DFT results

r2SCAN+rVV10 predicts that La2ThSi2 (P4/mbm) has a volume of 27.1 Å³ per atom.
r2SCAN gives Li2PtF6 (P312) a volume of 10.9 Å³ per atom. Experiment gives Li2PtF6 (P21/c) a volume of 11.02 Å³/atom (diffraction).
r2SCAN+rVV10 predicts that CsCo2Sb2 (I4/mmm) (no spin) has a volume of 25.0 Å³ per atom.
r2SCAN predicts that TbSc2Ni3Sb3 (I-4m2) has a volume of 19.5 Å³ per atom.